Crystal, Symmetry, System, Method, Remark, Highest-frequency Γ mode without LO–TO splitting [cm^-1], lab value
cubic Mg2Sn, -, -, PET-OMat-S (machine-learned potential), without LO-TO splitting, 205, "highest zone-centre phonon = 221 cm⁻¹ (antifluorite, ceramic, 300 K, Raman spectroscopy)"
strontium bismuth copper selenide (SrBiCuSe3), "Cmcm, no. 63", -, SevenNet-l3i5 (machine-learned potential), without LO-TO splitting, 156, -
B2NP, "P-6m2, no. 187", -, GFN1-xTB (tight binding), doubtful: it relaxed to a cell whose proportions differ from the given one's by over 8%; without LO-TO splitting, 1343, -
SnTeO4, "Cmmm, no. 65", -, PET-OMat-S (machine-learned potential), without LO-TO splitting, 605, -
Bi2O2Te, "I4/mmm, no. 139", at the lattice parameters of Bi2O2Se, DFT (PBEsol), without LO-TO splitting, 440, -
Sc2Y2AlN5, C2/m, -, MACE-MPA-0+D3(BJ) (machine-learned potential), without LO-TO splitting, 621, -
CaMn2Sb2, P-3m1, -, DFT (PBE), without LO-TO splitting, 217, -
beta-LiAl, "Fd-3m, no. 227", +3% axial strain along [001] at fixed cross-section, DFT (PBE), without LO-TO splitting, 348, -
zirconium nitride (ZrN), "P6_3/mmc, no. 194", uniaxial [1-100] strain of -3%, PW91, without LO-TO splitting, 628, -
lead zirconium hafnium oxide (Pb3ZrHf2O9), "Pmm2, no. 25", -, r2SCAN meta-GGA, without LO-TO splitting, 728, -
ScPS4, "I-4, no. 82", -, DFT-LDA, without LO-TO splitting, 541, -
C, -, "sheet, in-plane uniaxial ε = +1%, ⊥ shortest lattice translation", DFT-LDA, "doubtful: the k-mesh, or the interpolation on it, may be too coarse; without LO-TO splitting", 1600, -
calcium scandium bismuth oxide (Ca2ScBiO6), "P4/mmm, no. 123", -, MACE-MPA-0 (machine-learned potential), without LO-TO splitting, 695, -
Ag2ClF, P4/mmm, -, PET-MAD-S 1.6 (machine-learned potential), without LO-TO splitting, 255, -
gallium aluminum antimonide (GaAlSb2), "P-4m2, no. 115", -, TPSS, without LO-TO splitting, 319, -
cubic Li3Bi, Fm-3m, "+2.4% biaxial strain in the (001) plane, other dimensions held", DFT (PBE), without LO-TO splitting, 307, -